DFT results

compound & space group & experiment & functional & result \\
\hline
Au1 Bi1 Gd4 O4 & Cmmm & - & r²SCAN & maximum local magnetic moment 6.85 μB; spontaneous magnetization 0.00 T; E(lowest non-FM order) − E(FM) -6.3 meV per magnetic atom \\
sodium ferrite & I-42d & NaFeO2 (R-3m): saturation moment per atom = 1.25 μB (in a saturating field, pulsed-field magnetization to 25 T) & HSE06 & magnetic moment per atom 0.00 μB per atom \\
Ac1 Cu1 S2 & Pnma & - & r²SCAN & average volume per atom 22.5 Å³/atom \\
ZnTe & F-43m & volume = 28.22 Å³/atom (diffraction) & HSEsol & average volume per atom 28.0 Å³/atom \\